How well do first-principles methods describe face-centered cubic Pt?

Thermal expansion at 300 K
- lab: 8.9 10⁻⁶/K (fcc, 293 to 313 K)
- lab: 9 10⁻⁶/K (fcc, 293 K)
- lab: 8.82 10⁻⁶/K (fcc)
- calculated, PET-OMAD-S (machine-learned potential): 9.477 10⁻⁶/K
- calculated, DFT (r2SCAN): 9.169 10⁻⁶/K
- calculated, DFT (PBEsol): 8.251 10⁻⁶/K
- calculated, DFT (PBE): 9.535 10⁻⁶/K

Melting point
- lab: 2042 K (fcc)
- lab: 1773 °C, or 2046 K (approximate)
- lab: 1770 °C, or 2043 K (99.9% Pt)
- calculated, DFT (r2SCAN): 1552 K
- calculated, DFT (PBEsol): 1830 K

Young's modulus
- lab: 170 GPa (fcc)
- calculated, OFR2: 155 GPa
- calculated, PBE+D3: 174 GPa
- calculated, DFT (r2SCAN): 148.2 GPa
- calculated, DFT (PBE): 155 GPa
- calculated, BLYP: 90.43 GPa
- calculated, revTPSS: 181 GPa
- calculated, PBE+rVV10L: 164.3 GPa
- calculated, DFT (PBEsol): 185.2 GPa
- calculated, DFT (LDA): 194.6 GPa
- calculated, TPSS: 167.4 GPa
- calculated, rev-vdW-DF2: 172.8 GPa
- calculated, vdW-DF-C09: 160 GPa
- calculated, MEAM (force field): 184.6 GPa
- calculated, WC: 182.1 GPa

Density
- lab: 21.46 g/cm³ (fcc, 298 K, X-ray density)
- lab: 21.41 g/cm³ (fcc, 293 K)
- lab: 21.5 g/cm³ (cubic, 298 K)
- lab: 21450 kg/m³, or 21.45 g/cm³ (cubic, 293 K)
- calculated, DFT (PBE): 20.75 g/cm³
- calculated, DFT (r2SCAN): 21.18 g/cm³
- calculated, DFT (PBEsol): 21.57 g/cm³
- calculated, r2SCAN+rVV10: 21.43 g/cm³
- calculated, DFT (LDA): 21.95 g/cm³

Poisson's ratio
- lab: 0.39 (298 K)
- lab: 0.38 (polycrystal, 295 K)
- lab: 0.377 (cast)
- lab: 0.387 (annealed)
- calculated, MEAM (force field): 0.394
- calculated, PBE+rVV10L: 0.395
- calculated, LAK: 0.427
- calculated, DFT (PBE): 0.396
- calculated, SevenNet-0 (machine-learned potential): 0.412
- calculated, RPBE: 0.398
- calculated, r2SCAN+rVV10: 0.406
- calculated, DFT (r2SCAN): 0.409
- calculated, r2SCAN+D4: 0.411
- calculated, DFT (PBEsol): 0.394
- calculated, optB86b-vdW: 0.394
- calculated, DFT (LDA): 0.393
- calculated, MS2: 0.405
- calculated, revPBE+D3: 0.389

Cohesive energy
- lab: 564 kJ/mol, or 5.85 eV per atom (fcc)
- calculated, DFT (r2SCAN): 5.68 eV/atom
- calculated, r2SCAN+rVV10: 6.12 eV/atom